{"compound": "Pd3Se2", "space_group": "R32", "method": "PBEsol", "formation energy per atom [eV per atom]": -0.30}
{"compound": "GaAl2B2Sb5", "space_group": "R3m", "method": "HSE06", "formation energy per atom [eV per atom]": 0.14}
{"compound": "Ti2CuAl", "space_group": "Pmmm", "method": "PBEsol", "formation energy per atom [eV per atom]": -0.24}
{"compound": "ZrWFe2", "space_group": "P4/mmm", "method": "HSE06", "remark": "doubtful", "formation energy per atom [eV per atom]": 0.24}
{"compound": "ZrNbAl4", "space_group": "P6/mmm", "method": "LDA", "formation energy per atom [eV per atom]": -0.31}
{"compound": "BaAuGa3", "space_group": "I4mm", "method": "r2SCAN+rVV10", "formation energy per atom [eV per atom]": -0.59}
{"compound": "HfPtPd2", "space_group": "I4/mmm", "method": "optB86b-vdW", "formation energy per atom [eV per atom]": -0.90}
{"compound": "PtTiGeSi", "space_group": "Pmn21", "method": "HSE06", "formation energy per atom [eV per atom]": -0.63}
{"compound": "β-diniobium nitride", "space_group": "P-31m", "lab value": "formation enthalpy = -255.6 kJ/mol (298.15 K, combustion bomb calorimetry)", "method": "HSE06", "formation energy per atom [eV per atom]": -1.06}
{"compound": "LiBaAlBi2", "space_group": "I-4m2", "method": "PET-OMat-S (machine-learned potential)", "formation energy per atom [eV per atom]": -0.50}
{"compound": "Zr2AuZn", "space_group": "I4/mmm", "method": "PBEsol", "formation energy per atom [eV per atom]": -0.41}
{"compound": "SnSi5C4Ge2", "space_group": "P3m1", "method": "r²SCAN", "formation energy per atom [eV per atom]": 0.30}
{"compound": "WRu2Ni", "space_group": "P4/mmm", "method": "PET-OMat-S (machine-learned potential)", "formation energy per atom [eV per atom]": -0.03}
{"compound": "LaNi2Ga5", "space_group": "Immm", "method": "SevenNet-l3i5 (machine-learned potential)", "formation energy per atom [eV per atom]": -0.54}
{"compound": "Sn4Pb2SiC", "space_group": "I-4", "method": "SevenNet-l3i5 (machine-learned potential)", "formation energy per atom [eV per atom]": 0.50}
{"compound": "BaAgGa3", "space_group": "I-4m2", "method": "PBEsol", "formation energy per atom [eV per atom]": -0.41}
{"compound": "InBiSe2", "space_group": "R3m", "method": "r²SCAN", "formation energy per atom [eV per atom]": -0.41}
{"compound": "W5VN6", "space_group": "P-6m2", "method": "r²SCAN", "formation energy per atom [eV per atom]": -0.38}
{"compound": "Ca2WSeO8", "space_group": "I-4", "method": "r²SCAN", "formation energy per atom [eV per atom]": -2.36}
{"compound": "In4Al3N7", "space_group": "R3m", "method": "PET-MAD-S 1.6 (machine-learned potential)", "formation energy per atom [eV per atom]": -0.65}
{"compound": "ScZr5", "space_group": "P-62m", "method": "RPA@r2SCAN", "formation energy per atom [eV per atom]": -0.01}
{"compound": "ZnMoN2", "space_group": "P63/mmc", "method": "optB88-vdW", "remark": "doubtful: it includes the strain energy of another functional's geometry", "formation energy per atom [eV per atom]": -0.67}
{"compound": "Mg5S2SeTe2", "space_group": "R3m", "method": "HSE06", "formation energy per atom [eV per atom]": -1.28}
{"compound": "Hf4N", "space_group": "Pm-3m", "method": "PBEsol", "formation energy per atom [eV per atom]": -0.80}
{"compound": "ZrRhPdAg", "space_group": "Pmmm", "method": "PBEsol", "formation energy per atom [eV per atom]": -0.59}
{"compound": "MgCd2Se3", "space_group": "P6_3mc", "method": "BLYP+SOC", "remark": "doubtful: it includes the strain energy of another functional's geometry", "formation energy per atom [eV per atom]": -0.91}
{"compound": "In3AlP3Sb", "space_group": "Pmm2", "method": "PET-OMat-S (machine-learned potential)", "formation energy per atom [eV per atom]": -0.24}
{"compound": "NiCu2In", "space_group": "P4/mmm", "method": "PBEsol", "formation energy per atom [eV per atom]": -0.04}
{"compound": "BaSrMgTe3", "space_group": "Cmcm", "method": "PBEsol", "formation energy per atom [eV per atom]": -1.43}
{"compound": "Pd4AuCuSn2", "space_group": "Amm2", "method": "SevenNet-l3i5 (machine-learned potential)", "formation energy per atom [eV per atom]": -0.37}
{"compound": "TaNbRu3", "space_group": "Cmcm", "method": "PET-MAD-S 1.6 (machine-learned potential)", "formation energy per atom [eV per atom]": -0.30}
{"compound": "NaIr3B", "space_group": "P6/mmm", "method": "HSE06", "formation energy per atom [eV per atom]": 0.03}